First-principles data

## Ba₂NbO₄ (I4/mmm, no. 139)
r2SCAN meta-GGA results
V/N: 16 Å³/atom

## CsSbTeO₆ (Imma, no. 74)
r2SCAN meta-GGA results
V/N: 15 Å³/atom

## Sc₃MgAg₄ (Im-3m, no. 229)
r2SCAN meta-GGA results
V/N: 20 Å³/atom

## NdMnO₄ (I4₁/amd, no. 141)
r²SCAN+U results
V/N: 14 Å³/atom

## CoSb₃ (cobalt triantimonide) (Im-3, no. 204)
r2SCAN meta-GGA results
V/N: 23 Å³/atom
measured: volume = 23.05 Å³/atom (diffraction)

## Al₂GeSe (I-42d, no. 122)
r2SCAN meta-GGA results
V/N: 24 Å³/atom

## KPr₃Te₄ (P6₃/mmc, no. 194)
r²SCAN+rVV10 results
V/N: 35 Å³/atom

## Tb₂CoGa₈ (P4/mmm, no. 123)
DFT (PBEsol) results
V/N: 17 Å³/atom